DFT results

| crystal | symmetry | case | experiment | theory | result |
|---|---|---|---|---|---|
| (110)-oriented zinc blende aluminum arsenide surface | F4̄3m | 8.1-Å-thick slab | AlAs (F-43m): ionisation energy 6 eV | r2SCAN | E_vac − E_VBM 5.66 eV |
| titanium tetrabromide | C2/c | Br-site S (S_{Br}) (1-fold site), doped with 12.5% sulfur | - | PBE+D3(BJ) | unit-cell edge length a 11.66 Å; b 7.716 Å; c-axis lattice parameter 6.344 Å; avg. dopant–NN distance 2.186 Å; relative variation of the volume per atom -2.207 % |
| Li₄AuCuSb₂ | R3m | - | - | r2SCAN | calculated min. direct gap 0.239 eV |
| LaYSb₂ | R3̄m | - | - | PBEsol | calculated band gap 0.00 eV |
| (010)-oriented MgCd₂HgSe₄ surface | Cm | 8.6-Å-thick slab | - | PBEsol | γ_surf 0.33 J m⁻² |
| boron antimonide | - | B-site Si (Si_{B}) in a sheet, 1/16 substitution | - | PBEsol | conduction band minimum below the vacuum level 4.62 eV |
| (010)-oriented PtZnGa₈ surface | C222 | 17.3-Å-thick slab | - | PBE | mean NN distance 2.583 Å; extent of the slab's atomic coordinates along the surface normal 14.47 Å; smallest interatomic separation 2.560 Å |
| (100)-oriented InScO₃ surface | C2/m | 11.6-Å-thick slab | - | vdW-DF-C09 | conduction band minimum below the vacuum level 4.19 eV |
| HgZnSe2 | P3m1 | (11-20) surface, 8.3 Å film | - | PBE | conduction band minimum below the vacuum level 4.15 eV |
| Sr₂ScRuO₆ | R3̄ | - | - | PBE | average volume per atom 13.0 Å³ per atom |
| GeSiN2O | P21 | - | - | PBEsol | average volume per atom 12.9 Å³ per atom |
| lanthanum oxide | C2/m | -2.4% biaxial strain in the (101̄0) plane | unstrained La2O3 (P-3m1): band gap 5.4 eV (single crystal, optical absorption edge) | r2SCAN | calculated max. energy gap near EF 3.921 eV; calculated E_gap (HOMO-LUMO) 3.921 eV |